hybrid DFT (HSE06) predicts that orthorhombic Br<sub>2</sub>Cu<sub>2</sub>ITl (space group Cmcm) has a computed smallest direct gap of 3.28 eV.
hybrid DFT (HSE06) predicts that tetragonal F<sub>6</sub>KNaV (space group P4/nmm) has a computed smallest direct gap of 3.37 eV.
hybrid DFT (HSE06) gives tetragonal ordered AgIn<sub>0.5</sub>Ga<sub>0.5</sub>Te<sub>2</sub> (space group I-4) a computed smallest direct gap of 1.10 eV, a volumetric mass density of 5.81 g/cm^3 and a formation energy with respect to competing phases of 1 meV/atom. In the lab, AgIn0.5Ga0.5Te2 (alloy, I-42d) shows a band gap of 1.16 eV (film, 295 K, optical absorption edge).
DFT (r2SCAN) gives monoclinic CeNb<sub>5</sub>O<sub>14</sub> (space group P2<sub>1</sub>/m) a computed smallest direct gap of 0.28 eV.